{"compound": "MgCd3", "space_group": "Pm-3m", "system": "(111) surface, 7.7 Å film", "method": "DFT (PBE)", "density of states within about 0.2 eV of the Fermi level [states/eV per atom]": 0.530}
{"compound": "C49 zirconium disilicide", "system": "(001) surface plane, film thickness 3.7 Å", "method": "r2SCAN meta-GGA", "density of states within about 0.2 eV of the Fermi level [states/eV per atom]": 0.492}
{"compound": "Fe3Sn", "space_group": "P63/mmc", "method": "DFT (PBEsol)", "density of states within about 0.2 eV of the Fermi level [states/eV per atom]": 0.639, "spin polarisation near the Fermi level [%]": -5.07, "largest spin moment on one atom [μB]": 2.271, "measured": "ordered moment = 2.2 μB (for Fe, saturation magnetisation)"}
{"compound": "diiron arsenide", "space_group": "P4/nmm", "system": "(001) surface plane, film thickness 11.6 Å", "method": "r2SCAN meta-GGA", "density of states within about 0.2 eV of the Fermi level [states/eV per atom]": 0.645, "spin polarisation near the Fermi level [%]": -16.29, "largest spin moment on one atom [μB]": 2.747}
{"compound": "TeSe", "space_group": "P4/mmm", "system": "(110) surface plane, film thickness 11.6 Å", "method": "DFT (PBEsol)", "density of states within about 0.2 eV of the Fermi level [states/eV per atom]": 0.515}
{"compound": "ZrTiSi2", "space_group": "P21/m", "system": "(010) surface plane, film thickness 5.6 Å", "method": "DFT (PBE)", "density of states within about 0.2 eV of the Fermi level [states/eV per atom]": 0.530}
{"compound": "FeCoB2", "space_group": "Pmn21", "system": "(100) surface plane, film thickness 9.0 Å", "method": "WC", "density of states within about 0.2 eV of the Fermi level [states/eV per atom]": 0.618, "spin polarisation near the Fermi level [%]": -47.41, "largest spin moment on one atom [μB]": 2.237}
{"compound": "L12 Zr3Al", "system": "(111) surface plane, film thickness 7.6 Å", "method": "DFT (PBEsol)", "density of states within about 0.2 eV of the Fermi level [states/eV per atom]": 1.796}
{"compound": "HfTi2", "space_group": "C2/m", "method": "DFT (PBE)", "density of states within about 0.2 eV of the Fermi level [states/eV per atom]": 1.050}
{"compound": "RuIr", "space_group": "P4/mmm", "system": "(110) surface, 9.5 Å film", "method": "DFT (PBEsol)", "density of states within about 0.2 eV of the Fermi level [states/eV per atom]": 1.287}
{"compound": "CoNi3B2", "space_group": "Fmm2", "system": "(110) surface, 3.6 Å film", "method": "DFT (PBEsol)", "density of states within about 0.2 eV of the Fermi level [states/eV per atom]": 0.961, "spin polarisation near the Fermi level [%]": -48.39, "largest spin moment on one atom [μB]": 1.204}
{"compound": "SrCu2O3", "space_group": "Cmmm", "system": "(100) surface plane, film thickness 5.9 Å", "method": "WC", "density of states within about 0.2 eV of the Fermi level [states/eV per atom]": 0.611}
{"compound": "fcc iridium", "space_group": "Fm-3m", "system": "(111) surface plane, film thickness 6.7 Å", "method": "BLYP", "density of states within about 0.2 eV of the Fermi level [states/eV per atom]": 1.354}
{"compound": "Hf2Ge", "system": "(101) film, about 8 Å thick, with Li for the outermost Hf", "method": "DFT (PBEsol)", "density of states within about 0.2 eV of the Fermi level [states/eV per atom]": 0.793}
{"compound": "Ti3Nb", "space_group": "I4/mmm", "method": "DFT (PBEsol)", "density of states within about 0.2 eV of the Fermi level [states/eV per atom]": 1.607}
{"compound": "HfWN2", "space_group": "P-3m1", "system": "(10-10) surface plane, film thickness 7.6 Å", "method": "DFT (PBEsol)", "density of states within about 0.2 eV of the Fermi level [states/eV per atom]": 0.286}